Within PBE+U, FeRuVO6 [P4_2nm] is found to have a mean atomic volume of 10.6 Å^3/atom.

Within PET-MAD-S 1.6 (machine-learned potential), PbZnSe2 [R3m] (pressurized to 1.5 GPa) is found to have a mean atomic volume of 28.8 Å^3/atom.

Sc2Au2O3Se3 [C2] (uniaxial strain ε = +1% along [100]) was studied in GGA-PBEsol, where its mean atomic volume equals 17.6 Å^3/atom.

Within LDA, InGaO3 [Cm] is found to have a mean atomic volume of 11.8 Å^3/atom. In experiments on InGaO3 (P63/mmc), the volume is 11.42 Å³/atom (diffraction).

ordered Hf0.5Zr0.5O2 [I4_1/a] was studied in PET-MAD-S 1.6 (machine-learned potential), where its mean atomic volume equals 11.2 Å^3/atom.

MgEu [Pm-3m] (-1% uniaxial strain along [001]) was studied in GGA-PBE, where its mean atomic volume equals 31.9 Å^3/atom.

Within GGA-PBEsol, In5ScN6 [P31m] is found to have a mean atomic volume of 15.3 Å^3/atom.

ordered InAl0.5Ga0.5S3 [P1] was studied in SevenNet-l3i5 (machine-learned potential), where its mean atomic volume equals 25.6 Å^3/atom.

Within GGA-PBEsol, SnSi4CGe4 [R3m] is found to have a mean atomic volume of 20.9 Å^3/atom.

LiLaRu2O6 [P4/mmm] was studied in GGA-PBEsol, where its mean atomic volume equals 11.7 Å^3/atom.

ordered Ta0.5Nb0.5N [P3m1] was studied in MACE-MPA-0 (machine-learned potential), where its mean atomic volume equals 12.8 Å^3/atom.

MgZnGe2O6 [R3] was studied in MACE-MPA-0+D3(BJ) (machine-learned potential), where its mean atomic volume equals 10.0 Å^3/atom.